First-principles data

[r²SCAN] TiHfBiLiO6 (F-43m), at a pressure of 9 GPa: theoretical energy gap = 1.91 eV
[GGA-PBEsol] 3R-copper aluminum oxide: total (electronic + ionic) dielectric constant = 9.5 [expt.: static permittivity 9.3 (single crystal, in the basal plane, infrared reflectance and fringe fit)]